Calculated properties

compound, symmetry, system, functional, remark, result, experiment
MoWSe4, P-3m1, "+2.4% uniaxial strain along [11-20], other dimensions held", PBE+D3(BJ), doubtful, effective mass of electrons 0.59 m_0, -
orthorhombic TiSi2O6, "C222, orthorhombic", -, SevenNet-0 (machine-learned potential), -, average volume per atom 16.0 Å³/atom, -
hexagonal Mn4HgPb, "P-6m2, hexagonal", "+2.4% biaxial strain parallel to (10-10), zero out-of-plane strain", revTPSS, -, net spin moment 0.04 μB/atom, -
TeMoO6, -, "2D slab, same cell size and shape as WMoO6", r2SCAN, -, calculated bandgap energy 0.00 eV, -
hexagonal HgZnTe2, "P63mc, hexagonal", -, PBE, -, average volume per atom 33.1 Å³/atom, -
cubic Cd3ZnTe4, "P-43m, cubic", -, PBEsol+D3(BJ), -, Poisson's ratio νH in the Hill approximation 0.354; vL (polycrystal) 3.398 km/s; aggregate shear-wave velocity VS 1.614 km/s; Debye temperature ΘD from the average sound velocity 171.4 K, -
trigonal AuCuSn2, "P-3m1, trigonal", -1.5% uniaxial strain parallel to [1-100], PBEsol, -, average volume per atom 20.2 Å³/atom, -
orthorhombic In2GaP3, "Imm2, orthorhombic", +1.5% uniaxial strain parallel to [100], PBE+D3, -, harmonic mean of the directional hole effective masses 0.135 m_0; strain energy 1.550 meV atom⁻¹; uniaxial tensile stress (negative in compression) 1.368 GPa, -
MoAl, Cmmm, +3% uniaxial strain along [100], PBEsol, -, average volume per atom 15.1 Å³/atom, -
trigonal Mg3H4O5, "P-3m1, trigonal", +1.6% uniaxial strain parallel to [1-100], PBE+D3(BJ), -, avg. transverse strain εT -0.303 %, -
wurtzite SiGe, P63mc, +2.4% uniaxial strain along [11-20], r2SCAN, -, strain energy 6.086 meV atom⁻¹; uniaxial tensile stress (negative in compression) 3.741 GPa, -
corundum-type indium oxide, "R-3c, rhombohedral", +2% equibiaxial strain in (0001), PET-OMat-S (machine-learned potential), -, average volume per atom 13.5 Å³/atom, unstrained In2O3 (R-3c): volume 12.61 Å³/atom (diffraction)
trigonal HfMoSe4, "P-3m1, trigonal", -0.75% equibiaxial strain in (0001), optB88-vdW, -, "near-Fermi-level density of states (DOS, window half-width ≈ 0.4 eV) 0.202 states/eV per atom", -
monoclinic CdPTe3, "C2/m, monoclinic", -1.5% uniaxial strain parallel to [100], PET-OMAD-S+D3(BJ) (machine-learned potential), -, average volume per atom 27.2 Å³/atom, -
Hf6AlSiC4, P-6m2, -, PET-MAD-S 1.6 (machine-learned potential), -, formation energy -0.95 eV/atom, -
NiAs-type manganese selenide, "P63/mmc, hexagonal", -1% equibiaxial strain in (0001), PBE, -, net spin moment 0.00 μB/atom, -
orthorhombic InAlPAs, "Pmm2, orthorhombic", -, PBE, -, average volume per atom 24.8 Å³/atom, -
monoclinic MoNbAl6, "C2/m, monoclinic", -, LDA, -, average volume per atom 14.9 Å³/atom, -
tetragonal TaVCN, "P4/mmm, tetragonal", -, PBEsol, -, average volume per atom 9.8 Å³/atom, -
anatase TiO2, I41/amd, -2% uniaxial strain along [001], LDA, -, wavenumber of the lowest-lying optical phonon at the Brillouin zone centre (negative if imaginary) 154.6 1/cm, -
monoclinic PdCoSi2, "P21/m, monoclinic", +0.75% uniaxial strain parallel to [100], PET-OMAD-S (machine-learned potential), -, average volume per atom 13.0 Å³/atom, -
rhombohedral BaCaPt3O8, "R3m, rhombohedral", -, HSE06@PBE, -, calculated direct band gap 2.309 eV, -
cubic TiW, "Pm-3m, cubic", -1.2% uniaxial strain parallel to [111], SevenNet-0 (machine-learned potential), without LO-TO splitting, maximum zone-center phonon frequency (no LO-TO splitting) 170 1/cm, -
SnSi2, Imm2, +1.12% shear strain between [010] and [001], PBE, doubtful: the gap is so narrow that the bands may be inverted, effective mass of electrons 0.23 m_0, -
rhombohedral HgCdSTe, "R3m, rhombohedral", +1.5% equibiaxial strain in (10-10), LDA, -, average volume per atom 29.1 Å³/atom, -
Ba2OI2, Ibam, -, LDA, without LO-TO splitting, maximum zone-center phonon frequency (no LO-TO splitting) 396 1/cm, -
orthorhombic scandium tantalate (ScTaO4), "Cmc21, orthorhombic", -, MACE-MPA-0 (machine-learned potential), -, average volume per atom 13.0 Å³/atom, -
orthorhombic TaMo3As4, "Cmc21, orthorhombic", "[001], [010] shear strain component = +2.25%", PBE, -, calculated bandgap energy 0.00 eV, -
fluorite-type tin dioxide, -, -, PW91, -, average volume per atom 11.2 Å³/atom, SnO2 (P42/mnm): volume 11.92 Å³/atom (diffraction)
ZrSiO4, F-43m, -, PBEsol, -, average volume per atom 23.4 Å³/atom, ZrSiO4 (I41/amd): volume 10.91 Å³/atom (diffraction)
BiTeCl, P63mc, +4.5% biaxial strain in the (0001) plane, HSE06@PBE, -, calculated direct band gap 1.369 eV, "BiTeCl (P63mc): band gap 0.77 eV (an absorption edge that doping may raise slightly, at 5 K, by infrared transmission, on thin flakes)"
M'-yttrium tantalate, "P2/c, monoclinic", -, r2SCAN, -, effective mass of electrons 1.74 m_0, -